Q: What does r²SCAN give for Pt2ZrF8 [I422, no. 97]?
A: The bulk modulus is 69 GPa.

Q: What does r²SCAN give for Mg2AlB2 [P-6m2, no. 187]?
A: The bulk modulus is 93 GPa.

Q: What does r²SCAN give for HoS [Fm-3m]?
A: The bulk modulus is 108 GPa.

Task: estimate the PBE result for P3N5 [Imm2, no. 44].
Answer: bulk modulus 150 GPa
Experiment gives it a bulk modulus of 116 GPa (powder, synchrotron XRD in a diamond anvil cell to 32.6 GPa).

Q: What does r²SCAN give for CaMoO4 [I41/amd]?
A: The bulk modulus is 80 GPa.
When CaMoO4 (tetragonal, I41/a) is measured, the bulk modulus is 80.17 GPa (single crystal, 298 K, Hill average of single-crystal constants, adiabatic, ultrasonic pulse).

Q: What does r²SCAN give for CsC2N3 [R3, no. 146] (spin-paired calculation)?
A: The bulk modulus is 51 GPa.

Task: estimate the PBE result for MgSi4B2 [Cmcm, no. 63].
Answer: bulk modulus 109 GPa

Task: estimate the r²SCAN result for LaCuGe [P63/mmc, no. 194].
Answer: bulk modulus 83 GPa